* BaPbF2Br2 (R-3m): DFT (PBE) average volume per atom 30.2 Å3/atom
* TiVW2N2 (C2221), -1% biaxial strain in the (001) plane: PET-OMat-S (machine-learned potential) ΔE vs. the undeformed cell 2.673 meV/atom, mean in-plane stress (negative in compression) -3.707 GPa
* ordered Mn3Sn0.5Ge0.5 (P4/mmm), [100] axis strained by +1.5%, remaining dimensions unchanged: DFT (PBE) (remark: not the ground state) net magnetic moment μ 1.64 μ_B/atom
* zincblende TiN: WC average volume per atom 11.8 Å3/atom [observed: TiN (Fm-3m): volume = 9.51 Å³/atom (diffraction)]
* Co4Nb3Ti (P4/mmm), +2% biaxial strain parallel to (001): DFT (PBE) average volume per atom 14.4 Å3/atom
* SiCO4 (Cmmm), external pressure of 20 GPa: GW (G0W0@PBE) calculated band-gap energy 3.75 eV
* Mo2FeCuO8 (C2/c): DFT (r2SCAN) net magnetic moment μ 0.00 μ_B/atom
* half-Heusler BiNiY, biaxially strained by +3% in the (001) plane, cell otherwise fixed: revPBE ΔE vs. the undeformed cell 23.89 meV/atom, mean in-plane stress (negative in compression) 5.155 GPa
* TiTaN2 (P-6m2): DFT (PBE) average volume per atom 10.4 Å3/atom
* VTaS5 (I4mm): MACE-MPA-0 (machine-learned potential) minimum optical phonon frequency ω_min at the Γ point (imaginary modes negative) -93.96 cm^-1
* Pd5La (P6/mmm): DFT (r2SCAN) DOS within ~0.2 eV of EF 0.800 states/eV per atom
* In4Ag6AuCu (Cm): DFT-LDA ΔHf -0.06 eV/atom
* ordered Ta0.5Nb0.5As0.5P0.5 (Imm2): SevenNet-0 (machine-learned potential) average volume per atom 17.1 Å3/atom
* AlB3Sb4 (Pmm2): DFT-LDA average volume per atom 23.5 Å3/atom
* delta′-Ti2N, -1% biaxial strain parallel to (100): DFT (r2SCAN) DOS within ~0.2 eV of EF 0.425 states/eV per atom
* BiSbSe3 (R3m), R3m order with 50% unlike pairs: r2SCAN+D4 (remark: doubtful: it includes the strain energy of another functional's geometry) energy relative to the R3m ordering with 33% unlike pairs -5.013 meV/atom
* HfPbLa2O6 (R-3), external pressure of 4 GPa: DFT (PBE) average electron effective mass 1.65 m0
* VTi3C2N2 (R3m), -4.5% biaxial strain parallel to (0001): PET-MAD-S 1.6 (machine-learned potential) average volume per atom 9.1 Å3/atom
* ordered Ga0.2Al0.8P (Imm2), external pressure of 1.5 GPa: WC calculated lowest direct band-gap energy E_dir 1.463 eV
* ordered Cd0.5Mg0.5Cl2 (C2/m): PBE+D3(BJ) bulk modulus K 21 GPa
* PbSiC2 (P3m1): GW (G0W0@PBE) calculated band-gap energy 1.11 eV
* FeSn2 (Fmmm), +2% uniaxial strain along [001]: DFT (r2SCAN) DOS within ~0.4 eV of EF 0.403 states/eV per atom, largest atomic spin magnetic moment 2.478 μB [observed: unstrained FeSn2 (I4/mcm): ordered moment = 1.7 μB (for Fe, at 5 K)]
* NbAg3S2Te2 (Cmm2): PET-OMat-S (machine-learned potential) (remark: without LO-TO splitting) maximum zone-center phonon frequency (no LO-TO splitting) 382 cm^-1
* Sn3Ge3N8 (R-3m), +1.5% biaxial strain in the (0001) plane: DFT (PBEsol) average volume per atom 11.9 Å3/atom
* AlCuO2 (P3m1): SevenNet-0 (machine-learned potential) ΔHf -1.66 eV/atom
* ordered PbHgS1.5Se0.5 (P3m1): PET-OMat-S (machine-learned potential) average volume per atom 32.4 Å3/atom
* SnPbAu4P4 (Amm2): DFT (PBE) cell parameter a 11.32 angstrom, b-axis lattice constant 3.283 angstrom, lattice parameter c 11.51 angstrom, ρ_calc 9.614 g/cm³, mean nearest-neighbor separation 2.411 angstrom, distance from lead to the closest atom in its first coordination shell 2.924 angstrom
* ordered Hf0.25Ti0.75Si2 (C222), +2% biaxial strain parallel to (001): DFT (PBEsol) DOS within ~0.4 eV of EF 0.357 states/eV per atom
* MoSTe (R3m): PBE+D3(BJ) hole conductivity effective mass (directional harmonic mean) 0.856 m0
* PbSeO3, sheet: WC IP 6.33 eV
* Cu2OS (P-6m2), external pressure of 10 GPa: AM05 average volume per atom 10.9 Å3/atom
* ordered HgS0.8Se0.2 (R3m): Stillinger-Weber (force field) second-order elastic constant C44 20.71 GPa, VRH Poisson's ratio 0.341, polycrystalline longitudinal sound velocity 3.492 km/s, shear sound speed (polycrystalline) 1.714 km/s, Debye temperature ΘD from the average sound velocity 194.2 K